{"compound": "antiferrodistortive strontium titanium oxide (100) surface", "system": "film thickness 5.5 Å", "method": "PBEsol", "ionisation energy [eV]": 5.58, "experiment": "SrTiO3 (cubic perovskite, Pm-3m): ionisation energy = 7.5 eV ((001) face, photoelectron spectroscopy)"}
{"compound": "MgZnO₂ (magnesium zinc oxide)", "space_group": "#166", "system": "(112̄0) surface, film thickness 6.0 Å", "method": "PBEsol", "ionisation energy [eV]": 4.91}